Simulation summary

Within GGA-PBEsol, MgCdSn2O6 [R3] (-1% biaxial strain in the (0001) plane) is found to have an a-axis length of 5.344 Å, a cell length c of 14.56 Å, a density of 6.505 g/cm³, a mean nearest-neighbor separation of 2.062 Å, a min. Mg–1NN distance of 2.071 Å and a distance from Mg to its farthest first-shell neighbor of 2.187 Å.
GaBi2ScO6 [R3] (-0.5% uniaxial strain along [0001]) was studied in MACE-MPA-0 (machine-learned potential), where its total energy per atom referenced to zero strain equals 0.139 meV per atom and its applied uniaxial stress (σ > 0 for tension) equals -0.646 GPa.
Within MACE-MPA-0 (machine-learned potential), alpha-SnCsBr3 (remark: without LO-TO splitting) is found to have a highest Γ-point phonon frequency of 57 cm^-1.
Within PET-OMAD-S (machine-learned potential), Ba2BiTaO6 [I4/m] (-1.2% uniaxial strain along [001]) (remark: without LO-TO splitting) is found to have a highest Γ-point phonon frequency of 769 cm^-1.
A sheet of BiSbSe2Te was studied in PBE0@PBE, where its VBM depth below vacuum equals 6.26 eV.
Within PET-OMAD-S (machine-learned potential), alpha-quartz SiO2 is found to have a lowest zone-center optical phonon frequency (negative if imaginary) of 120.0 cm^-1.
Within GGA-PBE, ordered Zr0.5Hf0.5O2 [P-4m2] is found to have a calculated band gap of 4.24 eV.
TiZrPb2O6 [Pmm2] was studied in mBJ (remark: doubtful), where its hole effective mass (harmonic mean over directions) equals 0.624 m0.
Within GGA-PBEsol, Cu4ZrLu2Ca [R-3m] is found to have a DOS near EF (about ±0.2 eV) of 0.765 states/eV per atom.
Within LDA, ordered Zr0.5Ti0.5S2 [P-4m2] (at 8 GPa) is found to have a relative volume change of -6.326 %.
Within rigid-ion Morse (force field), Zr2SrBaO6 [P4/mmm] (-2.4% biaxial strain in the (110) plane, other dimensions held) is found to have a total energy per atom referenced to zero strain of 24.25 meV per atom and an average in-plane normal stress (+ tensile, − compressive) of -11.85 GPa.
Within GGA-PBE, ZnCuO2 [P-6m2] (remark: doubtful: the cell is unstable against strain in DFT) is found to have a bulk modulus of 147 GPa.
Bi2SnS6 [R3] (+2% biaxial strain in the (0001) plane) was studied in PBE+D3(BJ), where its DOS near EF (about ±0.2 eV) equals 0.474 states/eV per atom, its total energy per atom referenced to zero strain equals 3.528 meV per atom and its average in-plane normal stress (+ tensile, − compressive) equals 1.099 GPa.
Within GFN1-xTB (tight binding), ordered Mo0.75W0.25S2 [Pmm2] (-0.8% biaxial strain in the (010) plane) (remark: doubtful: it relaxed to a cell whose proportions differ from the given one's by over 8%) is found to have a volume per atom of 17.3 Å³/atom.
When FeCO3 (R-3c) is measured, the volume is 9.75 Å³/atom (diffraction). calcite-type FeCO3 was studied in r²SCAN, where its volume per atom equals 9.6 Å³/atom.
Experiment gives unstrained SnSe2 (CdI2 type (C6), P-3m1) a smallest direct gap of 1.62 eV (direct transition, optical absorption). 1T-SnSe2 [P-3m1] (+0.5% uniaxial strain along [11-20]) was studied in HSE06@PBE, where its calculated minimum vertical band gap equals 1.407 eV.